| Crystal | Symmetry | Case | Theory | Remark | Result | observed |
|---|---|---|---|---|---|---|
| Co6HfGe3Si3 | P-6m2 | 6 GPa | r2SCAN meta-GGA | - | N(E) within ~0.4 eV of E_F 0.513 states/eV per atom | - |
| HgAsNI2 | Amm2 | - | r2SCAN meta-GGA | - | electron effective mass 0.83 m0 | - |
| stannite-type copper zinc tin sulphide | - | - | DFT (PBE) | - | volume 20.5 Å³/atom | Cu2ZnSnS4 (I-4): volume 20.02 Å³/atom (293 K, diffraction) |
| SrSiAs | R3 | - | AM05 | - | N(E) within ~0.4 eV of E_F 0.411 states/eV per atom | - |
| lithium palladium oxide Li2PdO2 | Immm | ε_biax = +2% in the (100) plane | DFT (PBE) | - | volume 10.9 Å³/atom | unstrained Li2PdO2 (Immm): volume 10.41 Å³/atom (diffraction) |
| hafnium molybdenum nitride HfMo2N3 | P-3m1 | - | SCAN | - | N(E) within ~0.2 eV of E_F 0.508 states/eV per atom | - |
| PtNiS2 | Pmmm | -3% biaxial strain in the (001) plane | DFT (PBEsol) | - | first-shell Ni bond distance (max.) 2.149 Å; out-of-plane strain ε_⊥ for the (001) orientation 2.629 % | - |
| zirconium titanium nitride Zr6TiN7 | R-3m | ε_biax = +1.5% in the (0001) plane | DFT-LDA | - | N(E) within ~0.4 eV of E_F 0.340 states/eV per atom; strain energy 7.177 meV/atom; mean in-plane normal stress in the tension-positive convention 6.775 GPa | - |
| Hf2SiN4 | I-42d | - | DFT (PBE) | - | heat of formation -1.39 eV atom⁻¹ | - |
| GaAlAs2 | P3m1 | +3.6% biaxial strain in the (0001) plane, other dimensions held | r2SCAN meta-GGA | - | calculated min. direct gap 0.929 eV | - |
| barium aluminum germanide BaAlGe | P-6m2 | - | r2SCAN meta-GGA | - | volume 28.4 Å³/atom | - |
| ordered GeS0.75Te0.25 | R-3m | - | PET-OMAD-S (machine-learned potential) | - | second-order elastic constant C44 58.22 GPa; Poisson's ratio (Voigt–Reuss–Hill average) 0.270; isotropic aggregate V_P 4.656 km s⁻¹; v_t (polycrystal) 2.615 km s⁻¹; elastic-constant Debye temperature T_D 316.0 K | - |
| TiCoGa5 | P4/mmm | -1% uniaxial strain along [001] | DFT (PBE) | - | N(E) within ~0.2 eV of E_F 0.428 states/eV per atom; strain energy 0.848 meV/atom; uniaxial stress (tension positive) -1.421 GPa | - |
| B20 nickel monosilicide | P213 | ε_biax = +0.8% in the (001) plane | PET-MAD-S 1.6 (machine-learned potential) | - | strain energy 0.265 meV/atom; mean in-plane normal stress in the tension-positive convention 0.468 GPa | - |
| TiVO4 | - | sheet | DFT (PBEsol) | - | average distance from each atom to its closest neighbor 1.940 Å; distance between the outermost atomic planes 1.949 Å; lattice constant a 2.915 Å; unit-cell parameter b 5.084 Å; mean distance d_avg of the 3 nearest atoms from the O site 1.948 Å | - |
| zinc tin oxide ZnSn5O6 | Cm | - | MACE-MPA-0+D3(BJ) (machine-learned potential) | - | Voigt–Reuss–Hill shear modulus 16.70 GPa; Hill-averaged Young's modulus 44.70 GPa; Poisson's ratio (Voigt–Reuss–Hill average) 0.338 | - |
| tantalum gallium fluoride TaGaF5 | Immm | - | r2SCAN meta-GGA | doubtful: it includes the strain energy of another functional's geometry | heat of formation -2.36 eV atom⁻¹ | - |
| Mo2Re2S5Se3 | Pm | +1.5% shear strain between [010] and [001] | PBE+D3(BJ) | doubtful: the cells may differ in a second way, such as a distortion that only some of them made, so their differences needn't come from the stated change | N(E) within ~0.4 eV of E_F 0.453 states/eV per atom; strain energy 0.910 meV/atom | - |
| scandium cadmium indium oxide ScCdInO4 | R3m | - | DFT (PBEsol) | - | calculated min. direct gap 1.255 eV | - |
| KYF4 (potassium yttrium tetrafluoride) | R-3m | - | DFT (PBE) | doubtful | hole eff. mass (directional harmonic avg.) 4.332 m0 | - |
| cubic zirconium oxide sulfide | - | - | DFT (PBE) | - | calculated bandgap energy 2.46 eV | - |
| Sn2GeC | P-4m2 | 2 GPa | DFT (PBE) | - | calculated bandgap energy 0.00 eV | - |
| MgSiO3 (magnesium metasilicate) | R3c | - | DFT (PBE) | - | lowest zone-center optical phonon frequency (negative if imaginary) 270.9 cm⁻¹; average electronic part of the relative permittivity 3.365; polarization-averaged long-wavelength refractive index 1.835; refractive index difference n_e − n_o 0.011 | MgSiO3 (enstatite (orthorhombic), Pbca): size of the birefringence 0.009; MgSiO3 (Pbca): electronic permittivity 2.66 (along c, 60 K, polarised infrared reflectance); MgSiO3 (clinoenstatite): refractive index 1.654 (at 589 nm, single listed index) |
| intermetallic CuPdSn | I4/mmm | - | r2SCAN meta-GGA | - | N(E) within ~0.2 eV of E_F 0.351 states/eV per atom | - |